hR3-CaSi2 / PBEsol / phonon-induced electrical resistivity parallel to the basal plane at 300 K: 40.08 micro-ohm cm / c-axis ρe-ph at 300 K: 27.68 micro-ohm cm / electronic mean free path ℓ at 300 K: 13.28 nm [measured: resistivity 33.2 μΩ cm (3-layer polytype, polycrystal, 273 K)]